Crystal  Space group  System  Theory  Remark  Result  experiment
barium calcium thallium antimonide (Ba₄CaTl₂Sb)  I4/mcm, #140  -  r2SCAN+rVV10  -  min(E_non-FM) − E_FM 61 meV per magnetic atom  -
D022 VPd3  I4/mmm  -  r²SCAN  -  ρ 10.60 g/cm^3; energy relative to competing phases -9 meV per atom; cohesive energy of the solid 4.52 eV per atom; DOS(E_F) 0.72 per eV per atom  -
intermetallic YNi₄Cu  P-6m2, #187  -  GGA-PBEsol  the magnetic order is undecided  net spin moment 0.1 μB/atom  -
intermetallic Ti₃Sn  Pm-3n, #223  -  r²SCAN  -  atomic volume 18 Å^3/atom  -
intermetallic CoNi₂In₃  Cmmm, #65  -  r²SCAN  -  formation energy -0.1 eV per atom  -
iron aluminum fluoride (FeAlF₆)  Imma, #74  -  r2SCAN+U  -  net spin moment 0.0 μB/atom  -
barium scandium tungsten oxide (Ba₂ScWO₆)  I4/mmm, #139  -  r2SCAN+U  -  formation energy -3.2 eV per atom  -
CuAlO2  I-4m2  -  GGA-PBE  -  atomic volume 13 Å^3/atom  CuAlO2 (R-3m): volume = 10.04 Å³/atom (diffraction)
potassium beryllium antimonide (K₄BeSb₂)  R-3m, #166  -  DD-RSH-CAM with spin-orbit coupling  -  theoretical lowest direct band-to-band transition energy minus band gap in DD-RSH-CAM 0.00 eV  -
Li2TiF6  P42/mnm  -  r²SCAN  -  atomic volume 11 Å^3/atom  volume = 10.64 Å³/atom (diffraction)
MgCuAs  Pnma  -  HSE  -  theoretical minimum direct band gap 0.59 eV; ρ 5.49 g/cm^3; energy relative to competing phases -57 meV per atom  -
titanium fluoride (Ti₂F₇)  I4/mmm, #139  -  r2SCAN+U  -  atomic volume 13 Å^3/atom  -
calcium iron oxide (CaFe₃O₅)  Cmcm, #63  -  GGA-PBE  -  maximum local magnetic moment 3.36 Bohr magnetons; saturation magnetization 0.00 T; Fermi-level spin polarization magnitude 0.0 %; min(E_non-FM) − E_FM -223 meV per magnetic atom  ordered moment = 4.124 μB (for Fe, 5 K, neutron powder diffraction)
La2ThSnS3  Cc  -  r2SCAN with spin-orbit coupling  -  valley splitting Δ_v of the valence band edge at the r²SCAN level 41 meV  -
intermetallic Ca₅MgSn₃  Imm2, #44  -  r²SCAN  -  net spin moment 0.0 μB/atom  -
lithium magnesium oxide (Li₂MgO₂)  Fdd2, #43  -  a learned potential, which relaxed it where DFT didn't  -  MLIP-optimized volume 9.80 Å^3/atom; formation energy of the structure optimised solely with a machine-learnt potential -2.385 eV per atom; energy above hull after MLIP-only relaxation 120 meV per atom  -
beryllium polyphosphate (BeP₂O₆)  P6/mcc, #192  -  DD-r2SCANH  -  theoretical band gap E_g 11.5 eV  -
rubidium germanium trichloride (RbGeCl₃)  P2₁/m, #11  -  HSEsol  -  theoretical band gap E_g 4.5 eV  optical gap = 3.9 eV (powder, UV-visible absorption edge)
KAgSe  P4/nmm  -  vdW-DF-cx  -  ρ 4.94 g/cm^3; energy relative to competing phases 12 meV per atom  density = 4.84 g/cm³ (PbFCl type, X-ray density, X-ray diffraction)
Mn₃GeN  Cmcm, #63  -  GGA-PBE  -  formation energy -0.1 eV per atom  -
KMn₂AsS  I4mm, #107  -  r2SCAN+rVV10  -  ρ 3.82 g/cm^3; energy relative to competing phases -33 meV per atom; cohesive energy of the solid 3.73 eV per atom  -
Rb₅I₃BrCl  R3m, #160  -  r2SCAN+rVV10  -  atomic volume 44 Å^3/atom  -
YBiO2I2  P4mm  -  r2SCAN+rVV10  -  ρ 6.72 g/cm^3; energy relative to competing phases 20 meV per atom; cohesive energy of the solid 4.65 eV per atom  -
gadolinium manganese iron carbide (Gd₂MnFeC₄)  Pmm2, #25  -  r²SCAN  the magnetic order is undecided  maximum local magnetic moment 7.03 Bohr magnetons; saturation magnetization 1.16 T; Fermi-level spin polarization magnitude 3 %; min(E_non-FM) − E_FM -45 meV per magnetic atom  -
gold arsenide (AuAs)  P2₁2₁2₁, #19  -  r2SCAN+rVV10  -  ρ 10.98 g/cm^3; cohesive energy of the solid 3.28 eV per atom; DOS(E_F) 0.075 per eV per atom  -
lithium lanthanum tantalum oxide (Li₂LaTa₂O₇)  I4/mmm, #139  -  r²SCAN  -  formation energy -3.0 eV per atom  -
intermetallic Hf₂Ni₄Be₁₃  C2/m, #12  -  r²SCAN  -  net spin moment 0.0 μB/atom  -
lanthanum platinum oxide (LaPt₂O₄)  I4₁/a, #88  species: O2  r²SCAN  -  exothermicity of the O₂ uptake reaction 1.47 eV per molecule; O₂ mass uptake (step 1) 4.5 %  -
LiBeF3  Ibam  -  HSE  -  net spin moment 0.0 μB/atom  -
titanium vanadium oxide (TiVO₄)  Cmmm, #65  -  r2SCAN+rVV10  -  atomic volume 10 Å^3/atom  -
LiCaCo2B2  Cmmm  -  r²SCAN  -  atomic volume 12 Å^3/atom  -
rubidium hafnium zirconium oxide (Rb₂HfZr₃O₉)  R3m, #160  compare: mixture  GGA-PBEsol  -  volume V from the PBE functional revised for solids (PBEsol) 15.26 Å^3/atom; formation energy calculated with the PBEsol functional -3.094 eV per atom  -